Simulation summary

Hf1 N2 Zr1 (space group P$\bar{6}$m2) was studied in r²SCAN (remark: without LO-TO splitting), where its top zone-centre optical mode equals 636 cm^-1. Within PET-OMAD-S (machine-learned potential), In2 P1 Sb1 (space group P3m1) (remark: without LO-TO splitting) is found to have a top zone-centre optical mode of 289 cm^-1. Within GGA-PBEsol, niningerite (MgS) (pressurized to 5 GPa) (remark: without LO-TO splitting) is found to have a top zone-centre optical mode of 283 cm^-1. Measurements on MgS (Fm-3m) at ambient pressure find a highest zone-centre phonon of 240 cm⁻¹ (infrared spectroscopy). BeZnS2 (space group P-4m2) (-3.6% uniaxial strain along [100]) was studied in GGA-PBEsol (remark: without LO-TO splitting), where its top zone-centre optical mode equals 584 cm^-1.